When unstrained LiO (P63/mmc) is measured, the highest zone-centre phonon is 790 cm⁻¹ (powder, Raman). According to r²SCAN, Föppl-structure LiO (under +3% shear between [0001] and [11-20]) (remark: without LO-TO splitting) has a highest phonon wavenumber at q = 0 (without LO–TO splitting) of 837 cm⁻¹. At the r²SCAN level, Ca3W2N6 in I4/mmm (-3.6% biaxial strain in the (001) plane, other dimensions held) (remark: without LO-TO splitting) shows a highest phonon wavenumber at q = 0 (without LO–TO splitting) of 952 cm⁻¹. At the HSE06 level, HfIn2Zn in I-4m2 (remark: without LO-TO splitting) shows a highest phonon wavenumber at q = 0 (without LO–TO splitting) of 173 cm⁻¹. According to GGA-PBEsol, CsMgZn3Sb3 in Pmm2 (on the lattice of CsMgZn3As3) (remark: without LO-TO splitting) has a highest phonon wavenumber at q = 0 (without LO–TO splitting) of 298 cm⁻¹. At the GGA-PBEsol level, Mg3Pt2Au in P4/mmm, No. 123 (remark: without LO-TO splitting) shows a highest phonon wavenumber at q = 0 (without LO–TO splitting) of 317 cm⁻¹. According to GGA-PBEsol, Ga6P5As in Pmm2, No. 25 (remark: without LO-TO splitting) has a highest phonon wavenumber at q = 0 (without LO–TO splitting) of 382 cm⁻¹. According to GGA-PBEsol, In2Al4P3Sb3 in P3m1 (-3% biaxial strain in the (11-20) plane, other dimensions held) (remark: without LO-TO splitting) has a highest phonon wavenumber at q = 0 (without LO–TO splitting) of 457 cm⁻¹. According to LDA, CaY2InN in P4/mmm, No. 123 (remark: without LO-TO splitting) has a highest phonon wavenumber at q = 0 (without LO–TO splitting) of 412 cm⁻¹. According to HSE06, Rb2InBi in Cmcm, No. 63 (remark: without LO-TO splitting) has a highest phonon wavenumber at q = 0 (without LO–TO splitting) of 111 cm⁻¹. At the HSE06+D3(BJ) level, BiInSb2S6 in Cm, No. 8 (P = 8 GPa) (remark: without LO-TO splitting) shows a highest phonon wavenumber at q = 0 (without LO–TO splitting) of 337 cm⁻¹. According to GGA-PBEsol, RbNaH2I4 in I222 (remark: without LO-TO splitting) has a highest phonon wavenumber at q = 0 (without LO–TO splitting) of 931 cm⁻¹. According to LDA, AuPdSn in F-43m (remark: without LO-TO splitting) has a highest phonon wavenumber at q = 0 (without LO–TO splitting) of 172 cm⁻¹. According to GGA-PBEsol, Hf2VSi2Ge in Cmmm, No. 65 (remark: without LO-TO splitting) has a highest phonon wavenumber at q = 0 (without LO–TO splitting) of 358 cm⁻¹. At the r²SCAN level, Ga2AlBN4 in P-42m, No. 111 ((001)-plane biaxial strain: +0.75%) (remark: without LO-TO splitting) shows a highest phonon wavenumber at q = 0 (without LO–TO splitting) of 758 cm⁻¹. At the HSE06 level, hexagonal Pd2Ge (remark: without LO-TO splitting) shows a highest phonon wavenumber at q = 0 (without LO–TO splitting) of 240 cm⁻¹. At the r²SCAN level, K2ThCu2S4 in C2/m, No. 12 (P = 1.5 GPa) (remark: without LO-TO splitting) shows a highest phonon wavenumber at q = 0 (without LO–TO splitting) of 318 cm⁻¹.